Zn7S2Se5 (space group R3m, #160), +1.5% axial strain in the [0001] direction by SevenNet-l3i5 (machine-learned potential) → V/N 23 A^3/atom
HgSnCO (space group R3m, #160) by SevenNet-l3i5 (machine-learned potential) → V/N 17 A^3/atom
Au3CdPb (space group P3m1, #156), -0.5% axial strain in the [11-20] direction by PBEsol → V/N 21 A^3/atom
GeSi4C5 (space group Cm), at 4 GPa by GFN1-xTB (tight binding) → V/N 11 A^3/atom
SnSi2CGe2 (space group P3m1) by LDA → V/N 17 A^3/atom
Li2Mg2NP (space group R3m, #160) by SevenNet-0 (machine-learned potential) → V/N 14 A^3/atom
LuScIn2N4 (space group Cm, #8) by PET-OMAD-S (machine-learned potential) → V/N 12 A^3/atom
ordered Ba0.5Ca0.5WO4 (space group I-4, #82), under biaxial strain of -1% in the (001) plane by PET-OMAD-S (machine-learned potential) → V/N 15 A^3/atom
SnMoS2Se2 (space group P2/m, #10) by rev-vdW-DF2 → V/N 22 A^3/atom
indium nitride (InN), under biaxial strain of +1% in the (0001) plane by GFN1-xTB (tight binding) → V/N 18 A^3/atom [observed: unstrained InN (P63mc): volume 15.39 Å³/atom (diffraction)]
B2 BeNi, under biaxial strain of -1.6% in the (001) plane by PBEsol → V/N 9 A^3/atom
ordered Ta0.5Nb0.5C (space group P4/mmm, #123) by PBE → V/N 11 A^3/atom
rock-salt cesium chloride by PET-OMat-S (machine-learned potential) → V/N 44 A^3/atom [observed: volume 43.24 Å³/atom (diffraction)]
CoNi3Si8 (space group Pmmm), +0.75% biaxial strain in the (001) plane by PBEsol → V/N 13 A^3/atom
NbWO5 (space group Amm2, #38) by PBEsol → V/N 13 A^3/atom
t-hafnia by PBEsol → V/N 11 A^3/atom [observed: HfO2 (P21/c): volume 11.53 Å³/atom (diffraction)]
zinc-blende GaSb (space group F-43m) by PBEsol → V/N 29 A^3/atom
AlB5N5P (space group P3m1, #156), P = 8 GPa by GFN1-xTB (tight binding) (remark: doubtful: it relaxed to a cell whose proportions differ from the given one's by over 8%) → V/N 9 A^3/atom
zinc-blende copper(I) chloride (space group F-43m, #216), +4.5% axial strain in the [110] direction by PET-OMAD-S+D3(BJ) (machine-learned potential) → V/N 18 A^3/atom [observed: unstrained CuCl (F-43m): volume 19.90 Å³/atom (diffraction)]
FePtNi4 (space group P3m1, #156), under biaxial strain of -1% in the (0001) plane by EAM (force field) → V/N 11 A^3/atom
ReSTe (space group R3m, #160) by PBE+D3(BJ) → V/N 20 A^3/atom [observed: ReSTe (F-43m): volume 21.19 Å³/atom (diffraction)]
RuPdGe2 (space group Pmn21, #31) by PET-OMat-S (machine-learned potential) → V/N 16 A^3/atom
TaNbW2S8 (space group P-6m2) by GFN1-xTB (tight binding) → V/N 17 A^3/atom
Ti5Al2C3 (space group R-3m) by SevenNet-l3i5 (machine-learned potential) → V/N 13 A^3/atom